Computed values

Calculations on MgCdZn2Te4 (No. 160) with TASK yield an electron effective mass of 0.17 electron masses.
Calculations on MgYZn2Hg (No. 119) with HSE06 yield a density of states within about 0.2 eV of the Fermi level of 0.444 states/eV per atom.
Calculations on CoGa2 (No. 123) with PBEsol yield a volume of 14.5 Å³ per atom.
Calculations on CaMo2O5 (No. 11) (+3% biaxial strain in the (100) plane, other dimensions held) with r2SCAN yield a density of states within about 0.4 eV of the Fermi level of 0.434 states/eV per atom, an energy relative to the unstrained cell of 21.41 meV/atom and a mean in-plane stress, positive in tension of 7.953 GPa.
With MACE-MPA-0 (machine-learned potential), we obtain for Nb2Cr (No. 140) a formation energy of 0.16 eV per atom.
Calculations on KNaZn2As2 (No. 164) with MS2 (remark: doubtful: it includes the strain energy of another functional's geometry) yield a formation energy of -0.42 eV per atom.
With r2SCAN+SOC, we obtain for Li2La4Pd3Pt3 (I4/mmm) (remark: doubtful: it includes the strain energy of another functional's geometry) a formation energy of -0.79 eV per atom.
Calculations on Si2Cl (No. 166) with DD-r2SCANH yield a calculated smallest direct gap of 2.685 eV.
Calculations on La2Y2BiSb (No. 74) with GAM yield a density of states within about 0.4 eV of the Fermi level of 1.579 states/eV per atom and an energy of mixing from LaYBi and LaYSb in the P4/nmm structure of 1.517 meV/atom.
With PBEsol, we obtain for Al4N3P (Cm) (+0.75% shear strain between [010] and [100]) an energy relative to the unstrained cell of 0.183 meV/atom and a shear stress of 0.620 GPa.
Calculations on BaSn2S3 (No. 15) with PBEsol (remark: doubtful) yield an electron effective mass of 0.66 electron masses.
With PBEsol, we obtain for Sr4Ga2Al (No. 166) a bulk modulus of 25 GPa.
With PBEsol, we obtain for CaPdAg4 (F-43m) (+1% biaxial strain in the (111) plane) a calculated band gap of 0.00 eV.
With HSE06+D3(BJ), we obtain for RaGa2H6 (R3m) a volume of 15.9 Å³ per atom.
With HSE06, we obtain for K4Be4AsP3 (No. 44) a density of 2.347 g/cm³, a mean distance to the nearest neighbour of 2.563 Å, a lattice constant a of 3.767 Å, a lattice constant b of 20.74 Å, a lattice constant c of 6.525 Å and a mean distance from the K site to its 12 nearest neighbours of 3.384 Å.
With HSE06, we obtain for MgZn3SSe3 (Cm) a formation energy of -1.02 eV per atom.
Calculations on LiSc2AuO2Te2 (No. 115) with r2SCAN (remark: doubtful: the gap is so narrow that the bands may be crossed or inverted) yield a calculated band gap of 0.09 eV.
With PET-OMat-S (machine-learned potential), we obtain for BaMgZnSe3 (No. 63) a volume of 25.9 Å³ per atom.
Calculations on dicopper tin trisulfide (Cu2SnS3) (No. 9) with PBEsol yield a volume of 19.5 Å³ per atom. As measured, it has a volume of 20.11 Å³/atom (diffraction).
With r2SCAN, we obtain for Sc5AlN6 (P-3m1) a lattice constant a of 3.141 Å, a lattice constant c of 15.35 Å, a density of 4.251 g/cm³ and a mean distance to the nearest neighbour of 2.211 Å.
With optB88-vdW, we obtain for CsAgC2 (No. 123) an electron effective mass of 0.50 electron masses.
Calculations on MgZrSb (P4/nmm) with HSE06 yield a lowest optical phonon at the zone centre (negative if imaginary) of 96.63 cm⁻¹.
Calculations on Ta4Si3GeS4 (No. 121) with rVV10 yield a volume of 16.3 Å³ per atom.
With rVV10, we obtain for arsenic dioxide (AsO2) (No. 4) a highest zone-centre vibration of the computed cell of 752.2 cm⁻¹.